DFT results

[DFT-r2SCAN] Cu4AlSi (Cmcm): L* value = 83, CIELAB a* (+ red, − green) = -2, CIELAB b* = 5, CIELAB chroma C* = 6
[DFT-r2SCAN] CsH3P2O7·H2O (P-1, triclinic): cell volume per atom = 12.3 Å³ per atom; vs lab value: volume 12.22 Å³/atom (diffraction)
[r2SCAN+U] Na6CoF8 (Fm-3m, cubic): average Bader charge of Na = 0.90 e, average Bader charge of Co = 1.50 e, average Bader charge of F = -0.86 e
[DFT-r2SCAN] LaPt2Ga2 (P4/nmm): number of electrons in occupied 4s states per Ga atom = 1.2, mean energy of the filled gallium 4s states measured from the Fermi level = -6.80 eV, number of electrons in occupied 4p states per Ga atom = 2.1, mean energy of the filled gallium 4p states measured from the Fermi level = -3.25 eV
[DFT-r2SCAN] PrZn3 (Pnma, orthorhombic) (remark: 4f levels left out): calculated band gap = 0.00 eV
[DFT-r2SCAN] LaIn2Ge2 (P-3m1, trigonal): interband ε_2 at 3 eV = 18, interband ε_2 at 5 eV = 7.0
[DFT-r2SCAN] K2Nd(NO3)5·2H2O (Fdd2, orthorhombic): average Bader volume per K atom = 20.4 Å^3, average Bader volume per Nd atom = 15.5 Å^3, average Bader volume per N atom = 5.8 Å^3, average Bader volume per H atom = 1.9 Å^3, average Bader volume per O atom = 15.4 Å^3
[DFT-r2SCAN] KPaWO6 (Imma, orthorhombic): cell volume per atom = 17.6 Å³ per atom
[r2SCAN+rVV10] K2Th2S5 (Cmce): conduction-band density-of-states effective mass = 1.2 m0, effective density of states for electrons at T = 300 K = 3.5e+19 per cm³, energy offset of the second conduction band from the first = 1.10 eV, effective mass of a hole (m*_h) = 1.1 m0, hole DOS effective mass = 3.1 m0, VB effective density of states at 300 K = 1.4e+20 per cm³
[r2SCAN+rVV10] TlMgMnTe3 (P21/m, monoclinic): number of electrons in occupied 6s states per Tl atom = 1.9, occupied Tl 6s band center relative to the valence band maximum = -5.08 eV, number of electrons in occupied 6p states per Tl atom = 1.1, number of electrons in occupied 3d states per Mn atom = 5.4, occupied Mn 3d band center relative to the valence band maximum = -3.41 eV, number of electrons in occupied 5s states per Te atom = 1.8
[r2SCAN + spin-orbit coupling] MgZrPd2Sb2 (I-42d, tetragonal): SO split-off energy = 0.17 eV, VB spin splitting = 0.00 meV, valence-band linear Rashba/Dresselhaus spin-splitting coefficient = 0.14 eV Å, spin splitting of the conduction band = 3 meV
[r2SCAN+rVV10] Ca4Te3Se (Cmmm): conduction-band density-of-states effective mass = 0.82 m0, effective density of states for electrons at T = 300 K = 1.9e+19 per cm³, energy offset of the second conduction band from the first = 0.01 eV, effective mass of a hole (m*_h) = 0.58 m0, hole DOS effective mass = 0.65 m0, VB effective density of states at 300 K = 1.3e+19 per cm³